We ran MACE-MPA-0 (machine-learned potential) on MgZr2Rh in P4mm (at 6 GPa) and found that its mean atomic volume is 18 Å³ per atom.

We ran r²SCAN+D3(BJ)-ATM on ZnCdHg3STe4 in Cm, No. 8 and found that its mean atomic volume is 31 Å³ per atom.

When WIr5Al4 in P4/mmm, No. 123 is calculated with LDA, the mean atomic volume is 13 Å³ per atom.

We ran HSE06 on Sr2Zn2Al in Immm and found that its mean atomic volume is 27 Å³ per atom.

We ran HSE06 on Ag2InSnSb2 in R3m, No. 160 and found that its mean atomic volume is 26 Å³ per atom.

We ran PBEsol on Sr2LuFeO6 in Fm-3m, No. 225 (remark: not the ground state) and found that its mean atomic volume is 12 Å³ per atom.

We ran HSE06 on Ca2InSn in P4/mmm, No. 123 and found that its mean atomic volume is 28 Å³ per atom.

We ran HSE06 on Zn2GeSiSb4 in I-42m, No. 121 and found that its mean atomic volume is 28 Å³ per atom.

When Hf2Nb2In in I4/mmm is calculated with MACE-MPA-0 (machine-learned potential), the mean atomic volume is 20 Å³ per atom.

When ZnSnO3 in Amm2, No. 38 is calculated with PBEsol, the mean atomic volume is 17 Å³ per atom.

We ran SevenNet-0 (machine-learned potential) on ordered Cd0.5Zn0.5Te in Cm, No. 8 and found that its mean atomic volume is 33 Å³ per atom.

When Al4CO4 in Cmc21, No. 36 is calculated with LDA, the mean atomic volume is 12 Å³ per atom. Measurements on it find a volume of 12.46 Å³/atom (diffraction).